{"compound": "Eu3SnO", "space_group": "Pm-3m", "method": "DFT-r2SCAN", "maximum local magnetic moment [Bohr magnetons]": 6.68, "magnetization [T]": 1.95, "magnitude of the spin polarisation of the Fermi-level density of states [%]": 97, "energy change from FM to the most stable non-FM ordering [meV per magnetic atom]": 27}
{"compound": "Sr3AuZr4(AsO4)8", "space_group": "P1", "method": "DFT-PBEsol", "remark": "the magnetic order is undecided", "maximum local magnetic moment [Bohr magnetons]": 0.45, "magnetization [T]": 0.02, "energy change from FM to the most stable non-FM ordering [meV per magnetic atom]": 0.0}
{"compound": "ScVSi", "space_group": "P4/nmm", "method": "DFT-r2SCAN", "remark": "the magnetic order is undecided", "maximum local magnetic moment [Bohr magnetons]": 0.22, "magnetization [T]": 0.14, "magnitude of the spin polarisation of the Fermi-level density of states [%]": 27, "energy change from FM to the most stable non-FM ordering [meV per magnetic atom]": 3}
{"compound": "CaGd2Ni2Sn7", "space_group": "Cmmm", "method": "DFT-r2SCAN", "maximum local magnetic moment [Bohr magnetons]": 7.20, "magnetization [T]": 0.00, "magnitude of the spin polarisation of the Fermi-level density of states [%]": 0.00, "energy change from FM to the most stable non-FM ordering [meV per magnetic atom]": -5}
{"compound": "Sr3V5O12", "space_group": "Ia-3d", "method": "DFT-r2SCAN", "maximum local magnetic moment [Bohr magnetons]": 1.80, "magnetization [T]": 0.32, "energy change from FM to the most stable non-FM ordering [meV per magnetic atom]": 22}
{"compound": "TbDy2Pd", "space_group": "Pnma", "method": "DFT-r2SCAN", "remark": "4f moments left out", "maximum local magnetic moment [Bohr magnetons]": 0.06, "magnetization [T]": 0.06, "magnitude of the spin polarisation of the Fermi-level density of states [%]": 4}
{"compound": "Mn2ScO5", "space_group": "Cmcm", "method": "DFT-r2SCAN", "maximum local magnetic moment [Bohr magnetons]": 2.89, "magnetization [T]": 0.00, "magnitude of the spin polarisation of the Fermi-level density of states [%]": 0.00, "energy change from FM to the most stable non-FM ordering [meV per magnetic atom]": -41}
{"compound": "Sr4Mn3O10", "space_group": "Cmce", "method": "r2SCAN+U", "maximum local magnetic moment [Bohr magnetons]": 2.53, "magnetization [T]": 0.00, "energy change from FM to the most stable non-FM ordering [meV per magnetic atom]": -23}
{"compound": "Gd3Al2", "space_group": "P42/mnm", "method": "DFT-r2SCAN", "maximum local magnetic moment [Bohr magnetons]": 7.75, "magnetization [T]": 2.17, "magnitude of the spin polarisation of the Fermi-level density of states [%]": 29, "energy change from FM to the most stable non-FM ordering [meV per magnetic atom]": 52, "experiment": "Gd3Al2 (phase not stated): saturation moment per atom 4.26 μB"}
{"compound": "ZnZrB4C16N16", "space_group": "P-3m1", "method": "r2SCAN+rVV10", "remark": "the magnetic order is undecided", "maximum local magnetic moment [Bohr magnetons]": 0.44, "magnetization [T]": 0.04, "magnitude of the spin polarisation of the Fermi-level density of states [%]": 100}
{"compound": "Fe4Co3", "space_group": "R-3m", "method": "DFT-r2SCAN", "maximum local magnetic moment [Bohr magnetons]": 2.87, "magnetization [T]": 2.43, "magnitude of the spin polarisation of the Fermi-level density of states [%]": 42, "energy change from FM to the most stable non-FM ordering [meV per magnetic atom]": 155}
{"compound": "Zr4PdGa", "space_group": "P4/mcc", "method": "DFT-r2SCAN", "remark": "the magnetic order is undecided", "maximum local magnetic moment [Bohr magnetons]": 0.12, "magnetization [T]": 0.00, "magnitude of the spin polarisation of the Fermi-level density of states [%]": 0.00, "energy change from FM to the most stable non-FM ordering [meV per magnetic atom]": -4}
{"compound": "Sr5La5CuNi4O20", "space_group": "P1", "method": "r2SCAN+U", "remark": "the magnetic order is undecided", "maximum local magnetic moment [Bohr magnetons]": 1.29, "magnetization [T]": 0.05, "magnitude of the spin polarisation of the Fermi-level density of states [%]": 100}
{"compound": "GdCo2Ni2B", "space_group": "Cmm2", "method": "DFT-r2SCAN", "remark": "the magnetic order is undecided", "maximum local magnetic moment [Bohr magnetons]": 7.16, "magnetization [T]": 0.79, "magnitude of the spin polarisation of the Fermi-level density of states [%]": 63, "energy change from FM to the most stable non-FM ordering [meV per magnetic atom]": -35}
{"compound": "TiMn3", "space_group": "Cm", "method": "DFT-r2SCAN", "maximum local magnetic moment [Bohr magnetons]": 3.74, "magnetization [T]": 0.00, "magnitude of the spin polarisation of the Fermi-level density of states [%]": 0.00}
{"compound": "BaEr2CoO5", "space_group": "Immm", "method": "r2SCAN+U", "remark": "4f moments left out", "maximum local magnetic moment [Bohr magnetons]": 2.44, "magnetization [T]": 0.00, "energy change from FM to the most stable non-FM ordering [meV per magnetic atom]": -62}
{"compound": "Mn2Rh", "space_group": "I4/mmm", "method": "DFT-r2SCAN", "maximum local magnetic moment [Bohr magnetons]": 3.80, "magnetization [T]": 0.00, "magnitude of the spin polarisation of the Fermi-level density of states [%]": 0.00, "energy change from FM to the most stable non-FM ordering [meV per magnetic atom]": -275}
{"compound": "NiPt3O6", "space_group": "Cmmm", "method": "r2SCAN+U", "maximum local magnetic moment [Bohr magnetons]": 1.73, "magnetization [T]": 0.00, "energy change from FM to the most stable non-FM ordering [meV per magnetic atom]": -4}
{"compound": "PbNi7Al16O32", "space_group": "Cm", "method": "r2SCAN+U", "maximum local magnetic moment [Bohr magnetons]": 1.68, "magnetization [T]": 0.04, "energy change from FM to the most stable non-FM ordering [meV per magnetic atom]": -2}
{"compound": "Sc3BiO", "space_group": "Pm-3m", "method": "r2SCAN+rVV10", "remark": "the magnetic order is undecided", "maximum local magnetic moment [Bohr magnetons]": 0.31, "magnetization [T]": 0.27, "magnitude of the spin polarisation of the Fermi-level density of states [%]": 28, "energy change from FM to the most stable non-FM ordering [meV per magnetic atom]": 4}
{"compound": "(NO2)8Mo(AsF6)7F6", "space_group": "P-1", "method": "r2SCAN+rVV10", "remark": "the magnetic order is undecided", "maximum local magnetic moment [Bohr magnetons]": 0.48, "magnetization [T]": 0.01, "energy change from FM to the most stable non-FM ordering [meV per magnetic atom]": 0.0}
{"compound": "Co2SiO4", "space_group": "Imma", "method": "r2SCAN+U", "maximum local magnetic moment [Bohr magnetons]": 2.62, "magnetization [T]": 0.00, "energy change from FM to the most stable non-FM ordering [meV per magnetic atom]": -11, "experiment": "Co2SiO4 (Pnma): ordered moment 3.87 μB (single crystal, for Co, Co1 site (4a), neutron diffraction)"}
{"compound": "Ti5Sb3", "space_group": "Pnma", "method": "r2SCAN+rVV10", "remark": "the magnetic order is undecided", "maximum local magnetic moment [Bohr magnetons]": 0.31, "magnetization [T]": 0.00, "magnitude of the spin polarisation of the Fermi-level density of states [%]": 0.00}
{"compound": "NiSb15Si16Te48", "space_group": "R3", "method": "r2SCAN+rVV10", "remark": "the magnetic order is undecided", "maximum local magnetic moment [Bohr magnetons]": 1.28, "magnetization [T]": 0.01, "magnitude of the spin polarisation of the Fermi-level density of states [%]": 4, "energy change from FM to the most stable non-FM ordering [meV per magnetic atom]": -1}
{"compound": "FeGaTeO6", "space_group": "P-31c", "method": "DFT-HSE06", "maximum local magnetic moment [Bohr magnetons]": 4.14, "magnetization [T]": 0.00, "energy change from FM to the most stable non-FM ordering [meV per magnetic atom]": -17}
{"compound": "LuFe4B", "space_group": "P6/mmm", "method": "DFT-r2SCAN", "maximum local magnetic moment [Bohr magnetons]": 2.77, "magnetization [T]": 1.28, "magnitude of the spin polarisation of the Fermi-level density of states [%]": 6, "energy change from FM to the most stable non-FM ordering [meV per magnetic atom]": 26, "experiment": "saturation moment per atom 0.87 μB (CeCo4B type, 4.2 K)"}
{"compound": "ScVO3", "space_group": "Ibca", "method": "DFT-HSE06", "remark": "the magnetic order is undecided", "maximum local magnetic moment [Bohr magnetons]": 1.55, "magnetization [T]": 0.42, "energy change from FM to the most stable non-FM ordering [meV per magnetic atom]": -1}
{"compound": "Y2Co2Si2C", "space_group": "C2/m", "method": "DFT-r2SCAN", "maximum local magnetic moment [Bohr magnetons]": 0.63, "magnetization [T]": 0.00, "magnitude of the spin polarisation of the Fermi-level density of states [%]": 0.00, "energy change from FM to the most stable non-FM ordering [meV per magnetic atom]": -14}
{"compound": "ScNi3", "space_group": "Pm-3m", "method": "DFT-r2SCAN", "maximum local magnetic moment [Bohr magnetons]": 0.30, "magnetization [T]": 0.15, "magnitude of the spin polarisation of the Fermi-level density of states [%]": 78, "energy change from FM to the most stable non-FM ordering [meV per magnetic atom]": 19}
{"compound": "Cs24Cr7VO28", "space_group": "P1", "method": "DFT-HSE06", "remark": "the magnetic order is undecided", "maximum local magnetic moment [Bohr magnetons]": 2.10, "magnetization [T]": 0.02, "energy change from FM to the most stable non-FM ordering [meV per magnetic atom]": -28}
{"compound": "Mo13O33", "space_group": "C2", "method": "DFT-HSE06", "maximum local magnetic moment [Bohr magnetons]": 0.47, "magnetization [T]": 0.00}
{"compound": "pyrophanite (manganese titanate)", "method": "DFT-HSE06", "maximum local magnetic moment [Bohr magnetons]": 4.17, "magnetization [T]": 0.00, "energy change from FM to the most stable non-FM ordering [meV per magnetic atom]": -39, "experiment": "ordered moment 4.55 μB (powder, for Mn, 4.2 K, neutron diffraction)"}